Calculated properties

1. BaMgAu2Al2 in P-3m1: r²SCAN+D4 electronic DOS in a window of about ±0.2 eV centered on the Fermi energy 0.389 states/eV per atom
2. MoRh3Zn2(1 1 0) surface in P4/mmm, 8.0 Å slab: r2SCAN meta-GGA avg. NN distance rNN 2.568 angstrom, film thickness t from the outermost nuclear positions 6.342 angstrom, closest atom–atom distance 2.532 angstrom
3. Ca2ZrO4 in Pbam, (100) surface, 11.4 Å film: HSE06 hybrid DFT avg. NN distance rNN 2.136 angstrom, film thickness t from the outermost nuclear positions 10.77 angstrom, closest atom–atom distance 1.947 angstrom
4. Ca3PdGa3Ge2(10-10) surface in P-62m, 17.9 Å slab: HISS calculated band gap 0.0 eV
5. Co2NiAl4(11-20) surface in R3m, 6.8 Å slab: r2SCAN meta-GGA avg. NN distance rNN 2.415 angstrom, film thickness t from the outermost nuclear positions 5.686 angstrom, closest atom–atom distance 2.316 angstrom
6. Ca3Hf2TiIr3Ga3 in Imm2: GGA-PBEsol ΔHf -0.5 eV atom⁻¹
7. chalcopyrite ZnSiSb2: MS1 (remark: doubtful: it includes the strain energy of another functional's geometry) ΔHf 0.1 eV atom⁻¹
8. Mn2ZnC in R3m: HSE06 hybrid DFT electronic DOS in a window of about ±0.2 eV centered on the Fermi energy 0.235 states/eV per atom, DOS spin polarization near EF -12.67 %, maximum site-projected spin moment 2.816 μ_B
9. Cr3AgO8 in P-1, neutral Cu_{i} center, periodic cell with 36 atoms: r²SCAN+rVV10 net μ_spin per cell 10 μ_B, maximum site-projected spin moment 2.442 μ_B
10. La2OS2 in Cmc21: GGA-PBEsol bulk elastic modulus 81 GPa
11. ScV2B6 in P6/mmm: HSE06 hybrid DFT electronic DOS in a window of about ±0.4 eV centered on the Fermi energy 0.244 states/eV per atom
12. Y6GeP2Se3 in P-1, neutral P vacancy, 36-atom cell, from the pure elements: HSE06 hybrid DFT (remark: doubtful: it includes the strain energy of another functional's geometry) defect formation energy 4.4 eV
13. Hf4Cu4Ge2Si2BiSb3 in Fmm2: HSE06 hybrid DFT (remark: doubtful: it includes the strain energy of another functional's geometry) energy relative to the composition-weighted average of Hf2Cu2GeSiSb2 and Hf2Cu2GeSiBi2 in their P-4m2 forms 2.164 meV per atom
14. Sc2ZnAl3(10-10) surface in P6_3/mmc, 4.6 Å slab: r²SCAN+rVV10 (remark: doubtful) electronic DOS in a window of about ±0.2 eV centered on the Fermi energy 0.891 states/eV per atom
15. YScRuAg in P4mm, neutral Y_{i} center, periodic cell with 32 atoms: HSE06 hybrid DFT electronic DOS in a window of about ±0.4 eV centered on the Fermi energy 0.440 states/eV per atom
16. MgCu2SiS4 in Pmn2_1, Ni_{Mg} center, 1/4 substitution: HSE06 hybrid DFT (remark: doubtful) calculated maximum bandgap in the neighbourhood of the Fermi energy 1.513 eV [experimental value: undoped MgCu2SiS4 (Pmn21): band gap = 3.2 eV (powder, UV/Vis/NIR diffuse reflectance)]